DFT results

Formula  Space group  System  observed  Theory  Remark  Result
tetragonal NbTiN  P4/mmm  -  -  PBEsol  -  density 7.00 g/cm³; energy above competing phases 129 meV/atom; states at Fermi level 0.68 per eV per atom
orthorhombic ZnSiAs2  Pna21  -  -  r2SCAN+rVV10  -  volume 21.3 Å³ per atom
hexagonal LiNa2K7Te  P-6m2  -  -  r2SCAN  -  magnetic moment 0.00 μB per atom
orthorhombic Mo3Ta  Immm  spin-orbit: if heavy  -  the Boltzmann equation for a metal (r2SCAN, scaled by Ziman's formula, with PBEsol's spin-orbit correction)  -  phonon-limited resistivity at 77 K by Ziman's formula 0.56 μΩ cm
tetragonal TlPO3  P-421c  -  -  r2SCAN  -  formation energy -1.97 eV per atom
LiNiGa2  P4/mmm  -  -  r2SCAN+rVV10  -  bulk modulus 89 GPa
cubic WHfBaKO6  F-43m  -  -  r2SCAN+rVV10, from the Fermi surface  -  mean plasma frequency 3.53 eV
SrGe3Se4  R3m  -  -  B3LYP, of the electrons alone, at long wavelengths  -  birefringence 0.310; refractive index 2.893
orthorhombic V5B2S2  Cmce  -  -  PBEsol  -  shear modulus 136 GPa; Young's modulus 338 GPa
cubic MoHfRbCsN4  P213  -  -  r2SCAN  -  shear modulus 28 GPa; Young's modulus 74 GPa
FeO(OH)  R3m  -  FeO(OH) (Cmc21): volume = 9.32 Å³/atom (diffraction)  r2SCAN+rVV10  -  volume 9.2 Å³ per atom
Li2PdSn  F-43m  spin-orbit: if heavy  -  the Boltzmann equation for a metal (r2SCAN, scaled by Ziman's formula, with PBEsol's spin-orbit correction)  -  phonon-limited resistivity at 77 K by Ziman's formula in r2SCAN, with any correction for spin-orbit coupling 1.48 μΩ cm
cubic SnOsZrMg  F-43m  -  -  r2SCAN  -  formation energy -0.31 eV per atom
Mg2InB2  R-3m  -  -  r2SCAN  -  magnetic moment 0.00 μB per atom
orthorhombic Ga2Ca2NaN2F  Cmcm  -  -  phonons alone in r2SCAN, at 300 K  -  mean free path of electrons at 300 K in r2SCAN, with any correction for spin-orbit coupling 12.5 nm; phonon-limited resistivity at 300 K in r2SCAN, with any correction for spin-orbit coupling 24.22 μΩ cm
tetragonal ZnGe5As2  P-4m2  temperature: 300  -  Boltzmann equation in r2SCAN  without scattering by electrons  mean lattice thermal conductivity in r2SCAN at 300 K 27.5 W/(m K); lattice thermal conductivity in its worst direction at 300 K by the Boltzmann equation in r2SCAN 21.81 W/(m K); ratio of the best direction's lattice thermal conductivity to the worst's at 300 K by the Boltzmann equation in r2SCAN 1.39